Simulation summary

| crystal | symmetry | measured | theory | result |
|---|---|---|---|---|
| HfSeH2 | R3m, no. 160 | - | PBEsol | VRH shear modulus G 76.68 GPa; Young's modulus (Voigt–Reuss–Hill average) 188.2 GPa; elastic constant C11 242.8 GPa; elastic constant C12 67.97 GPa; elastic constant C13 38.76 GPa |
| Ag2Cu4Ni3Sn3 | P3m1, no. 156 | - | PET-OMat-S (machine-learned potential) | VRH shear modulus G 21.01 GPa; Young's modulus (Voigt–Reuss–Hill average) 59.44 GPa; elastic constant C11 182.6 GPa; elastic constant C12 94.52 GPa; elastic constant C13 78.63 GPa; elastic constant C33 176.4 GPa |
| Pd2PtHg2O8 | C2/m, no. 12 | - | MACE-MPA-0 (machine-learned potential) | VRH shear modulus G 29.43 GPa; Young's modulus (Voigt–Reuss–Hill average) 79.97 GPa; ν (Hill average) 0.359; polycrystalline longitudinal sound velocity 3.916 km/s; polycrystalline transverse sound velocity 1.839 km/s; Debye temperature from elastic wave velocities 257.2 K |
| rock-salt lead(II) telluride | - | shear modulus 23.1 GPa, Young's modulus 54.1 GPa (rock salt, ultrasonic sound velocity), Poisson's ratio 0.26, longitudinal speed of sound 2807 m/s, transverse speed of sound 1600 m/s (NaCl type) | PET-MAD-S 1.6 (machine-learned potential) | VRH shear modulus G 19.99 GPa; Young's modulus (Voigt–Reuss–Hill average) 51.13 GPa; total energy with respect to the NiAs structure type -32.32 meV atom⁻¹; ν (Hill average) 0.279; polycrystalline longitudinal sound velocity 2.870 km/s; polycrystalline transverse sound velocity 1.589 km/s |